{"formula": "BaLaAl2Ge2", "sg": "P-3m1", "xc": "PET-OMAD-S (machine-learned potential)", "volume [Å³ per atom]": 25.2}
{"formula": "Ca2IrNi4Sb3", "sg": "C222, no. 21", "case": "As atom occupying a Sb lattice site (4-fold site), substituted fraction x = 1/9", "xc": "PET-OMat-S (machine-learned potential)", "substitution energy [eV]": -0.12}
{"formula": "BCCr4", "sg": "Fdd2, no. 43", "xc": "r²SCAN", "mean distance from C to its 10 nearest neighbours [Å]": 2.145}
{"formula": "GaInN4Sc2", "sg": "Pmmm, no. 47", "case": "neutral Sc vacancy, relative to the pure elements, supercell of 32 atoms", "xc": "r²SCAN+D3(BJ)", "formation energy [eV]": 10.13}
{"formula": "FeIn2S4", "sg": "I-42m, no. 121", "xc": "DFT-LDA", "calculated band gap [eV]": 0.00, "measured": "FeIn2S4 (alloy, Fd-3m): band gap = 1.46 eV (20 K, optical transmission)"}
{"formula": "C6TiZr5(100) surface", "sg": "C2/m, no. 12", "case": "13.8 Å thin film", "xc": "PET-OMAD-S (machine-learned potential)", "surface energy [J/m²]": 1.71}
{"formula": "NaCl-type ScSe", "case": "Re atom occupying a Sc lattice site, 12.5% Re-doped", "xc": "MS-B86bl", "density of states within about 0.4 eV of the Fermi level [states/eV per atom]": 0.445}
{"formula": "Sr2Ca2MgZn3", "sg": "Fmmm", "xc": "MACE-MPA-0 (machine-learned potential)", "shear modulus (Hill average) [GPa]": 15.67, "Young's modulus (Hill average) [GPa]": 38.76, "highest zone-centre vibration of the computed cell [cm⁻¹]": 183.1, "energy of mixing from Sr4MgZn3 and Ca4MgZn3 in the I4/mmm structure [meV/atom]": 11.98, "Poisson's ratio (Hill average)": 0.236, "longitudinal speed of sound in a polycrystal [km/s]": 3.663}
{"formula": "Ni6ScSi6", "sg": "P6/mmm, no. 191", "case": "Pt atom occupying a Ni lattice site, 16.7% Pt-doped", "xc": "r²SCAN", "density of states within about 0.4 eV of the Fermi level [states/eV per atom]": 0.431}
{"formula": "CaO4Ti2", "sg": "Cmcm, no. 63", "xc": "r²SCAN", "density of states within about 0.4 eV of the Fermi level [states/eV per atom]": 0.416}
{"formula": "LaNi2Si2(100) surface", "sg": "P4/nmm, no. 129", "case": "6.1 Å thin film", "xc": "HSE", "density of states within about 0.2 eV of the Fermi level [states/eV per atom]": 0.436}
{"formula": "Te8Ti3Zr", "sg": "R-3m, no. 166", "case": "free-standing 2D crystal, 1 ML", "xc": "r²SCAN", "work function [eV]": 4.99}